Computed values

1. ordered Ga$_{1.5}$Al$_{0.5}$O$_{3}$ (Cm, monoclinic): DFT-HSE06 calculated E$_{g}$ 4.61 eV [observed: Ga1.5Al0.5O3 (alloy, monoclinic beta, C2/m): band gap 5.15 eV (film, XPS energy loss onset)]
2. RhTaO$_{4}$ (I4$_{1}$md, tetragonal): derived from HSE06, and from the study of doping limits (r2SCAN, against HSE06's band edges) energy difference between the n-type and p-type doping limits 0.95 eV
3. tetragonal BeHgTe2 (I-42d, No. 122), (102) facet: the study of adsorption in HSE06 (starting from r2SCAN's structures) adsorption energy E$_{ads}$ of H at the HSE06 level 1.40 eV
4. α-hafnium tungstate: DFT-r2SCAN heat of formation -2.68 eV per atom
5. Pt$_{5}$SiSb (001) (P4/mmm, tetragonal): DFT-r2SCAN γ$_{surf}$ 1.22 J m⁻²
6. orthorhombic calcium ferrate(IV), (100) face: DFT-r2SCAN r²SCAN ΔE$_{ads}$(H) -1.78 eV
7. Ga$_{2}$Si$_{2}$O$_{7}$ (C2/c, monoclinic): DFT-r2SCAN heat of formation -2.56 eV per atom
8. Pm15YSe8O48 (P1): DFT-r2SCAN volume per atom 12.9 Å³ per atom